{"compound": "ordered BaGa1.5Al0.5", "space_group": "Cm, No. 8", "method": "anisotropic Eliashberg theory in PBEsol", "anisotropic Eliashberg Tc [K]": 0.0}
{"compound": "GaSr6Ge", "space_group": "P-6, No. 174", "method": "anisotropic Eliashberg theory in PBEsol", "anisotropic Eliashberg Tc [K]": 0.0}
{"compound": "LuIn2", "space_group": "P6/mmm", "method": "anisotropic Eliashberg theory in PBEsol", "anisotropic Eliashberg Tc [K]": 0.4}
{"compound": "BiRuZr", "space_group": "F-43m, No. 216", "method": "anisotropic Eliashberg theory in PBEsol", "anisotropic Eliashberg Tc [K]": 5.0}
{"compound": "Au2Ra", "space_group": "P6/mmm, No. 191", "method": "anisotropic Eliashberg theory in PBEsol", "anisotropic Eliashberg Tc [K]": 0.0}
{"compound": "Sc2YS3", "space_group": "P6_3/mmc, No. 194", "method": "anisotropic Eliashberg theory in PBEsol", "anisotropic Eliashberg Tc [K]": 1.6}
{"compound": "Nb4BAs3", "space_group": "R3m, No. 160", "method": "anisotropic Eliashberg theory in PBEsol", "anisotropic Eliashberg Tc [K]": 0.0}
{"compound": "CdPdBa", "space_group": "P6_3/mmc, No. 194", "method": "anisotropic Eliashberg theory in PBEsol", "anisotropic Eliashberg Tc [K]": 0.0}
{"compound": "RhLaSi2", "space_group": "Cmcm, No. 63", "observed": "superconducting temperature = 3.42 K (oC16 (CeNiSi2 type))", "method": "anisotropic Eliashberg theory in PBEsol", "anisotropic Eliashberg Tc [K]": 3.3}
{"compound": "Cu2La2I", "space_group": "P-6m2, No. 187", "method": "anisotropic Eliashberg theory in PBEsol", "anisotropic Eliashberg Tc [K]": 0.9}
{"compound": "Sn3MgSbTe3", "space_group": "Pm-3m, No. 221", "method": "anisotropic Eliashberg theory in PBEsol", "anisotropic Eliashberg Tc [K]": 0.2}
{"compound": "Th2Sc", "space_group": "I4/mmm", "method": "anisotropic Eliashberg theory in PBEsol", "anisotropic Eliashberg Tc [K]": 1.5}
{"compound": "AgPd2Sr2", "space_group": "Immm, No. 71", "method": "anisotropic Eliashberg theory in PBEsol", "anisotropic Eliashberg Tc [K]": 0.0}
{"compound": "Ti2H5", "space_group": "R-3m, No. 166", "method": "anisotropic Eliashberg theory in PBEsol", "anisotropic Eliashberg Tc [K]": 0.5}
{"compound": "SnPt5P", "space_group": "P4/mmm, No. 123", "method": "anisotropic Eliashberg theory in PBEsol", "anisotropic Eliashberg Tc [K]": 0.4}
{"compound": "SnHfTh", "space_group": "P4/nmm, No. 129", "method": "anisotropic Eliashberg theory in PBEsol", "anisotropic Eliashberg Tc [K]": 0.0}
{"compound": "ordered LiMg0.5Zn0.5", "space_group": "Fm-3m, No. 225", "method": "anisotropic Eliashberg theory in PBEsol", "anisotropic Eliashberg Tc [K]": 1.0}
{"compound": "NaSn2As2", "space_group": "R-3m", "observed": "superconducting temperature = 1.3 K (by resistivity and specific heat, on single crystals)", "method": "anisotropic Eliashberg theory in PBEsol", "anisotropic Eliashberg Tc [K]": 1.8}
{"compound": "PdMg2Si2", "space_group": "I4_1/amd, No. 141", "method": "anisotropic Eliashberg theory in PBEsol", "anisotropic Eliashberg Tc [K]": 2.7}
{"compound": "BiAu", "space_group": "P6_3/mmc, No. 194", "method": "anisotropic Eliashberg theory in PBEsol", "anisotropic Eliashberg Tc [K]": 1.2}
{"compound": "MoTaN", "space_group": "P4/nmm, No. 129", "method": "anisotropic Eliashberg theory in PBEsol", "anisotropic Eliashberg Tc [K]": 4.8}
{"compound": "TiSiPo", "space_group": "P4/nmm, No. 129", "method": "anisotropic Eliashberg theory in PBEsol", "anisotropic Eliashberg Tc [K]": 0.0}
{"compound": "ZrTa3C4", "space_group": "P4/mmm", "method": "anisotropic Eliashberg theory in PBEsol", "anisotropic Eliashberg Tc [K]": 7.4}
{"compound": "Zr4N3H", "space_group": "Pm-3m, No. 221", "method": "anisotropic Eliashberg theory in PBEsol", "anisotropic Eliashberg Tc [K]": 8.2}